First-principles data

With DFT-PBEsol, we obtain for rhombohedral GaAlNSb (space group R3m) (under 8 GPa) (remark: doubtful: the k-mesh, or the interpolation on it, may be too coarse) a density of states within about 0.2 eV of the Fermi energy of 0.253 states/eV per atom and an average electron speed at the Fermi level of 8.607 10⁵ m/s.

Calculations on tetragonal CoPdMn (space group I4mm) with DFT-PBE (remark: not the ground state) yield a density of states within about 0.2 eV of the Fermi energy of 1.144 states/eV per atom, an average electron speed at the Fermi level of 2.265 10⁵ m/s, a spin polarisation near the Fermi level of -64.11 % and a maximum spin magnetic moment on a single atom of 3.513 Bohr magnetons.

Calculations on PtSb (space group P63/mmc) (on the lattice of NiSb) with DFT-PBE yield a density of states within about 0.2 eV of the Fermi energy of 0.304 states/eV per atom and an average electron speed at the Fermi level of 9.302 10⁵ m/s.

Calculations on rhombohedral TlSbPBr (space group R3m) (+1.6% biaxial strain in (0001), no Poisson relaxation) with DFT-PBE yield a density of states within about 0.2 eV of the Fermi energy of 0.105 states/eV per atom.

With AM05, we obtain for cubic NiAg3 (space group Pm-3m) (cell parameters taken from PtAg3) (remark: doubtful) a density of states within about 0.2 eV of the Fermi energy of 0.531 states/eV per atom and an average electron speed at the Fermi level of 4.710 10⁵ m/s.

With DFT (LDA), we obtain for Cu3F2Br4 (space group I4/mmm) a density of states within about 0.2 eV of the Fermi energy of 0.543 states/eV per atom.

With DFT-PBEsol, we obtain for cubic FeMo7 (space group Im-3m) a density of states within about 0.2 eV of the Fermi energy of 0.688 states/eV per atom, a spin polarisation near the Fermi level of 14.38 % and a maximum spin magnetic moment on a single atom of 2.025 Bohr magnetons.

With DFT-PBE, we obtain for cubic Laves phase LaIr2 (under biaxial strain of -3% in the (001) plane) a density of states within about 0.2 eV of the Fermi energy of 0.573 states/eV per atom, an energy relative to the unstrained structure of 27.03 meV atom⁻¹ and an average of the two in-plane principal stresses (tension taken as positive) of -7.718 GPa.

With LAK, we obtain for tetragonal MoTi3NbN5 (space group I4mm) a density of states within about 0.2 eV of the Fermi energy of 0.499 states/eV per atom.

With DFT-PBEsol, we obtain for TiNbO4 (space group I-4m2) (-1.2% biaxial strain in the (001) plane) a density of states within about 0.2 eV of the Fermi energy of 0.599 states/eV per atom, a spin polarisation near the Fermi level of 64.25 %, a maximum spin magnetic moment on a single atom of 0.419 Bohr magnetons, an energy relative to the unstrained structure of 2.915 meV atom⁻¹ and an average of the two in-plane principal stresses (tension taken as positive) of -2.992 GPa.

Calculations on InAuSe (space group Cmme) with rev-vdW-DF2 yield a density of states within about 0.2 eV of the Fermi energy of 0.211 states/eV per atom.

With DFT (LDA), we obtain for monoclinic ZrWS4 (space group P2/m) (under 0.5 GPa) a density of states within about 0.2 eV of the Fermi energy of 0.527 states/eV per atom.

Calculations on CeCu2Ge2 (space group I4/mmm) with DFT-PBEsol (remark: doubtful) yield a density of states within about 0.2 eV of the Fermi energy of 1.168 states/eV per atom and a spin polarisation near the Fermi level of 62.13 %.

With DFT (LDA), we obtain for tetragonal Zr2SbN2 (space group I4/mmm) (under 2 GPa) a density of states within about 0.2 eV of the Fermi energy of 0.131 states/eV per atom.

Calculations on cubic Cd2LiGe (space group F-43m) (cell parameters taken from Mg2LiGe) with MS2 yield a density of states within about 0.2 eV of the Fermi energy of 0.397 states/eV per atom and an average electron speed at the Fermi level of 9.314 10⁵ m/s.

With DFT-PBE, we obtain for rhombohedral PbSiSb2 (space group R3m) a density of states within about 0.2 eV of the Fermi energy of 0.293 states/eV per atom and an average electron speed at the Fermi level of 4.513 10⁵ m/s.

Calculations on δ-TaN (space group Fm-3m) with DFT-PBEsol yield a density of states within about 0.2 eV of the Fermi energy of 0.381 states/eV per atom and an average electron speed at the Fermi level of 10.05 10⁵ m/s.

Calculations on RhCu (space group P-6m2) (+2% biaxial strain in the (0001) plane) with revPBE yield a density of states within about 0.2 eV of the Fermi energy of 1.369 states/eV per atom, an average electron speed at the Fermi level of 2.777 10⁵ m/s, a spin polarisation near the Fermi level of -21.33 % and a maximum spin magnetic moment on a single atom of 0.287 Bohr magnetons.

Calculations on CoPtCu4 (space group R-3m) with DFT-PBEsol yield a density of states within about 0.2 eV of the Fermi energy of 1.111 states/eV per atom, a spin polarisation near the Fermi level of -58.93 % and a maximum spin magnetic moment on a single atom of 1.517 Bohr magnetons.

Calculations on monoclinic Fe2Ni5 (space group C2/m) (+4.5% biaxial strain in (001), no Poisson relaxation) with DFT-PBE yield a density of states within about 0.2 eV of the Fermi energy of 1.128 states/eV per atom, a spin polarisation near the Fermi level of -70.36 % and a maximum spin magnetic moment on a single atom of 2.870 Bohr magnetons.

Calculations on orthorhombic Fe3Ni4Hg (space group Pmmm) with DFT-PBE yield a density of states within about 0.2 eV of the Fermi energy of 0.814 states/eV per atom, a spin polarisation near the Fermi level of -56.58 % and a maximum spin magnetic moment on a single atom of 2.805 Bohr magnetons.

Calculations on HgZnBiBr (space group P3m1) with DFT-PBE yield a density of states within about 0.2 eV of the Fermi energy of 0.194 states/eV per atom and an average electron speed at the Fermi level of 3.408 10⁵ m/s.

Calculations on γ′-Ni3Al (space group Pm-3m) with DFT (LDA) yield a density of states within about 0.2 eV of the Fermi energy of 1.034 states/eV per atom, an average electron speed at the Fermi level of 2.275 10⁵ m/s, a spin polarisation near the Fermi level of -21.16 % and a maximum spin magnetic moment on a single atom of 0.182 Bohr magnetons. In the lab, it shows an ordered moment of 0.075 μB (cubic Cu3Au type (L1_2), for Ni, magnetisation).

Calculations on orthorhombic ordered Ta0.5Nb0.5O2 (space group Cmmm) (under 10 GPa) with DFT-r2SCAN yield a density of states within about 0.2 eV of the Fermi energy of 0.427 states/eV per atom.